At the PBE0 level, AgAlTe2 (I-42d) shows a computed direct band gap of 2.72 eV. Experiment gives AgAlTe2 (I-42d) a band gap of 2.27 eV (chalcopyrite, direct).
At the rev-vdW-DF2 level, CsCl-type CsI (Pm-3m) shows a computed VBM–CBM gap of 3.82 eV. Experimentally, it has a band gap of 6.1 eV (CsCl type).
At the PBEsol+U level, spinel CdCr2S4 (remark: on the crystal relaxed again in that) shows an electronic contribution to the dielectric constant of 8.91. In the lab, CdCr2S4 (Fd-3m) shows an electronic permittivity of 7 (normal cubic spinel, single crystal, 300 K, far-infrared reflectivity fit).
According to DFT (PBE), Ni2TiIn (Fm-3m) has an atomic volume of 14.4 Å3/atom.
At the vdW-DF-cx level, half-Heusler NbFeSb shows a P-wave velocity of 5.80 km s⁻¹, a transverse elastic wave velocity of 3.12 km s⁻¹ and a Debye temperature (Θ_D) of 401 K. In the lab, NbFeSb (F-43m) shows a Debye temperature of 375 K (polycrystal, calorimetric, C/T vs T² fit below 11 K).
According to r2SCAN+rVV10, bcc Cr has an isotropic shear modulus of 127 GPa, an aggregate Young's modulus of 276 GPa, an aggregate Poisson's ratio of 0.0914, an elastic tensor component C11 of 320 GPa, an elastic tensor component C12 of 9.3 GPa and an elastic tensor component C13 of 9.3 GPa. In experiments on it, the shear modulus is 115.4 GPa, the Young's modulus is 279 GPa (300 K, bulk), the Poisson's ratio is 0.21 (isotropic), the C11 is 346 GPa (single crystal) and the C12 is 67.8 GPa (single crystal, 293 K).
At the revTPSS level, α-BeO shows a P-wave velocity of 11.9 km s⁻¹, a transverse elastic wave velocity of 7.21 km s⁻¹ and a Debye temperature (Θ_D) of 1239 K. When it is measured, the longitudinal speed of sound is 11636 m/s (ceramic, 99.5% pure, density 2.86 g/cm3, goniometric acoustic velocity), the transverse speed of sound is 7.41 km/s (298 K) and the Debye temperature is 1173 K.
At the r2SCANh level, PbF2 (Fm-3m) shows a Debye temperature (Θ_D) of 233 K. As measured, it has a Debye temperature of 218.8 K (fluorite, 298 K, from elastic constants, from room-temperature elastic constants, Hill average, resonance).
According to DFT (PBEsol), infinite-layer LaNiO2 has an isotropic shear modulus of 73.4 GPa, an aggregate Young's modulus of 192 GPa, an aggregate Poisson's ratio of 0.307, an elastic tensor component C11 of 324 GPa, an elastic tensor component C12 of 133 GPa and an elastic tensor component C13 of 85.5 GPa.
At the r2SCAN, corrected for spin-orbit coupling level, alamosite (PbSiO3) shows an enthalpy of formation of -2.31 eV/atom. Experimentally, it has a formation enthalpy of -274.97 kcal/mol (298 K, crystalline).
According to PBE0, AgSbO3 (Fd-3m) (on the r2SCAN structure) has a computed VBM–CBM gap of 2.83 eV. Experimentally, AgSbO3 (Fd-3m) has a band gap of 2.3 eV (powder, spectroscopic ellipsometry).
At the vdW-DF3-opt2 level, cubic FeS2 shows an incompressibility of 166 GPa. In experiments on FeS2 (Pa-3), the bulk modulus is 147.4 GPa (pyrite, isotropic polycrystalline average).
At the vdW-DF3-opt2 level, Tm2S3 (Ia-3) shows an atomic volume of 24.0 Å3/atom. Measurements on it find a volume of 24.35 Å³/atom (diffraction).
At the r2SCAN+U level, double perovskite Ba2NiWO6 shows an enthalpy of formation of -2.62 eV/atom.
At the DFT-LDA level, rock salt EuSe shows an a-axis lattice constant of 5.893 Å. Experiment gives it a = 6.194 Å.
According to r2SCAN+D3, calciotantite (CaTa4O11) (remark: of the electrons alone, at long wavelengths) has a RI of 2.18 and a birefringence of 0.0586.
According to GLLB-SC, orthorhombic perovskite SrHfO3 (Pnma) (on the r2SCAN structure) has a computed VBM–CBM gap of 7.33 eV. Measurements on SrHfO3 (Pnma) find a band gap of 6.1 eV (film, spectroscopic ellipsometry).
According to r2SCAN+U+rVV10, FeOCl (Pmmn) has an incompressibility of 44 GPa. In the lab, it shows a bulk modulus of 45 GPa (FeOCl type, 6 K, XRD equation of state).
At the revTPSS level, CsErZnTe3 (Cmcm) shows an atomic volume of 35.9 Å3/atom. Experiment gives CsErZnTe3 (Cmcm) a volume of 35.01 Å³/atom (153 K, diffraction).
At the r2SCAN+rVV10 level, Bi4GeTe7 (P-3m1) shows an energy of cohesion of 2.87 eV/atom.
According to r2SCAN0, Hg3AsS4Br (P63mc) has an a-axis lattice constant of 7.463 Å and a unit-cell parameter c of 9.662 Å. When it is measured, a = 7.43, c = 9.364 Å (hexagonal).
At the SCAN level, TiOBr (Pmmn) (remark: in its own antiferromagnetic order) shows a net magnetization of 0.00 μB/atom.
According to MS2, cubic Cs2AgSbCl6 has an enthalpy of formation of -1.38 eV/atom.
According to PBE+U, tephroite (Mn2SiO4) has an elastic tensor component C33 of 224 GPa, an elastic tensor component C44 of 46.3 GPa and an elastic tensor component C66 of 36.2 GPa.